DFT results

We ran DFT (r2SCAN) on rubidium ferrite (space group Fd-3m) and found that its largest atomic moment is 3.43 μB, its magnetisation is 0.00 T and its lead of parallel spins over the best other order is -585 meV per magnetic atom. Experimentally, RbFeO2 (Pbca) has an ordered moment of 3.925 μB (for Fe, neutron powder diffraction).